crystal, space group, case, method, remark, result, observed
TaS2, -, "two-dimensional structure, -1% equibiaxial in-plane strain", MS2, -, "near-Fermi-level density of states (DOS, window half-width ≈ 0.2 eV) 0.466 states/eV per atom; E_strained − E_unstrained 2.799 meV per atom; average in-plane stress (tensile positive) -1.314 N/m", -
Hf3P2S3, P-62m, "(0001) in-plane biaxial strain of +1%, no out-of-plane cell relaxation", GGA-PBE, -, "near-Fermi-level density of states (DOS, window half-width ≈ 0.2 eV) 0.141 states/eV per atom; mean in-plane stress σ∥ (positive = tensile) 3.263 GPa", -
Ti4InAlO2, P-6m2, -, PBEsol+U, -, "near-Fermi-level density of states (DOS, window half-width ≈ 0.2 eV) 0.655 states/eV per atom", -
Zr2HF, P-4m2, 6 GPa, GGA-PBEsol, -, "near-Fermi-level density of states (DOS, window half-width ≈ 0.2 eV) 0.420 states/eV per atom", -
Zn4ZrP2As2, P4/mmm, -, GGA-PBE, -, "near-Fermi-level density of states (DOS, window half-width ≈ 0.2 eV) 0.170 states/eV per atom", -
CSi7, Cm, -, GGA-PBEsol, -, "near-Fermi-level density of states (DOS, window half-width ≈ 0.2 eV) 0.104 states/eV per atom", -
PtPdGeSi, P2_1/m, "(100) biaxial strain, ε = -0.5%", TPSS, -, "near-Fermi-level density of states (DOS, window half-width ≈ 0.2 eV) 0.263 states/eV per atom; E_strained − E_unstrained 0.564 meV per atom; mean in-plane stress σ∥ (positive = tensile) -1.098 GPa", -
TaVCrC, P-3m1, -, GGA-PBE, -, "near-Fermi-level density of states (DOS, window half-width ≈ 0.2 eV) 0.727 states/eV per atom", -
TaWMo2As4, P-6m2, -, r2SCAN meta-GGA, -, "near-Fermi-level density of states (DOS, window half-width ≈ 0.2 eV) 0.990 states/eV per atom", -
hexagonal Ag2O, P-3m1, -, GGA-PBE, -, "near-Fermi-level density of states (DOS, window half-width ≈ 0.2 eV) 0.660 states/eV per atom; Fermi velocity averaged over the Fermi surface 3.537 10⁵ m/s; ħω_p (directional average) 4.493 eV; ab-plane unscreened plasma frequency 4.461 eV; c-axis Drude plasma frequency 4.556 eV; orientationally averaged ρλ figure of merit 11.07 10⁻¹⁶ Ω m²", -
cubic perovskite BaMoO3, Pm-3m, -, r2SCAN meta-GGA, -, "near-Fermi-level density of states (DOS, window half-width ≈ 0.2 eV) 0.367 states/eV per atom", -
K2TaCl6, Fm-3m, -, GGA-PBE, -, "near-Fermi-level density of states (DOS, window half-width ≈ 0.2 eV) 0.798 states/eV per atom", -
MoB2, P6_3/mmc, -, DFT-LDA, -, "near-Fermi-level density of states (DOS, window half-width ≈ 0.2 eV) 0.215 states/eV per atom", -
MoNi3, Pmmn, -, DFT-LDA, -, "near-Fermi-level density of states (DOS, window half-width ≈ 0.2 eV) 0.792 states/eV per atom", -
BaTiO2Te, I4mm, on the lattice of PbTiO2Te, GGA-PBEsol, -, "near-Fermi-level density of states (DOS, window half-width ≈ 0.2 eV) 0.266 states/eV per atom", -
SnGe7, Amm2, -, optB88-vdW, -, "near-Fermi-level density of states (DOS, window half-width ≈ 0.2 eV) 0.059 states/eV per atom", -
InFe2GaO6, P-3m1, no spin, GGA-PBEsol, -, "near-Fermi-level density of states (DOS, window half-width ≈ 0.2 eV) 0.920 states/eV per atom", -
Fe6CoPdNi2, P4mm, -, rSCAN, -, "near-Fermi-level density of states (DOS, window half-width ≈ 0.2 eV) 0.654 states/eV per atom; DOS spin polarization near EF -63.64 %; largest atomic spin magnetic moment 3.057 μ_B", -
stannite-type Cu2MnSnS4, -, -, vdW-DF-cx, -, "near-Fermi-level density of states (DOS, window half-width ≈ 0.2 eV) 0.141 states/eV per atom; DOS spin polarization near EF 19.58 %; largest atomic spin magnetic moment 4.099 μ_B", "ordered moment = 4.28 μB (for Mn, at 2 K, by neutron diffraction, on a single crystal)"
HfCrAlC, P6_3mc, -, DFT-LDA, -, "near-Fermi-level density of states (DOS, window half-width ≈ 0.2 eV) 0.683 states/eV per atom; largest atomic spin magnetic moment 0.000 μ_B", -
NbTaAl6, C2/m, -, DFT-LDA, -, "near-Fermi-level density of states (DOS, window half-width ≈ 0.2 eV) 0.131 states/eV per atom", -
Co2PdFe, P2_1/m, -, r2SCAN meta-GGA, -, "near-Fermi-level density of states (DOS, window half-width ≈ 0.2 eV) 0.810 states/eV per atom; DOS spin polarization near EF -68.55 %; largest atomic spin magnetic moment 2.935 μ_B", -
CaGeP2, P3m1, -, GGA-PBEsol, doubtful, "near-Fermi-level density of states (DOS, window half-width ≈ 0.2 eV) 0.342 states/eV per atom", -
ZrSi3C2Ge2, R3m, -, LAK, doubtful, "near-Fermi-level density of states (DOS, window half-width ≈ 0.2 eV) 0.321 states/eV per atom", -